Calculated properties

At the MACE-MPA-0 (machine-learned potential) level, K2MgCl2I2 (space group I4/mmm) (at 1 GPa) shows a volume of 31.7 Å³ per atom.

According to OFR2, RuPb2 (space group P4/mmm) has a volume of 23.3 Å³ per atom.

According to r²SCAN, A15 Zr3Au (biaxially strained by -1.5% in the (111) plane) has a volume of 20.6 Å³ per atom. When unstrained Zr3Au (Pm-3n) is measured, the volume is 20.64 Å³/atom (diffraction).

At the GGA-PBEsol level, W2Mo2CrC5 (space group Amm2, #38) shows a volume of 9.8 Å³ per atom.

According to r2SCAN+D3(BJ), C16H10HgN4O2 (space group P-1, #2) has a lattice constant a of 4.586 Å, a lattice constant b of 7.315 Å, a lattice constant c of 10.72 Å, a density of 2.421 g/cm³, a mean distance to the nearest neighbour of 1.197 Å and a shortest distance from Hg to its first shell of neighbours of 2.054 Å. As measured, it has a = 4.555, b = 7.537, c = 10.635 Å (single crystal, 85 K, single-crystal X-ray diffraction, on the paper's own axes).

According to SOGGA, NbSn2S6 (space group C2/m, #12) has a density of states within about 0.2 eV of the Fermi level of 0.218 states/eV per atom.

According to HSE06, Sr5PbSe6 (space group P-31m, #162) (cell parameters taken from Sr5PbTe6) has a calculated band gap of 3.02 eV.

At the HSE06 level, SnHgS2 (space group P3m1, #156) shows a calculated smallest direct gap of 1.275 eV.

According to HSE06, TiTa2CrN4 (space group R3m, #160) (remark: doubtful) has a formation energy of -1.09 eV per atom.

At the rSCAN level, RbAuF6 (space group R-3m) (remark: doubtful: it includes the strain energy of another functional's geometry) shows a formation energy of -1.59 eV per atom.

According to GGA-PBEsol, In3AlP3As (space group Cm, #8) (biaxially strained by +1.2% in the (010) plane) has an electron effective mass of 0.07 electron masses.

At the rMS-RPBEl level, MnNi6Ga (space group P4/mmm, #123) (ε_[001] = -0.8%, uniaxial) shows a magnetic moment of 0.76 μB per atom.

At the GGA-PBEsol level, Hf6SiGe5 (space group C2, #5) shows a formation energy of -0.74 eV per atom.

At the GGA-PBEsol level, Rh2CoAgAl4 (space group R-3m) (remark: without LO-TO splitting) shows a highest zone-center phonon of 341 cm⁻¹.

According to vdW-DF, CsLaSn2O6 (space group P4/mmm) (remark: doubtful: it includes the strain energy of another functional's geometry) has a formation energy of -2.12 eV per atom.

At the GGA-PBEsol level, α-YSF (space group P4/nmm) shows a density of 4.923 g/cm³, a mean distance to the nearest neighbour of 2.541 Å, a lattice constant a of 3.734 Å, a lattice constant c of 6.772 Å and a mean distance from the Y site to its 4 nearest neighbours of 2.420 Å. Experimentally, it has a density of 4.79 g/cm³ (tetragonal PbFCl type, X-ray density) and a = 3.77, c = 6.8 Å (α (PbFCl type), X-ray powder diffraction).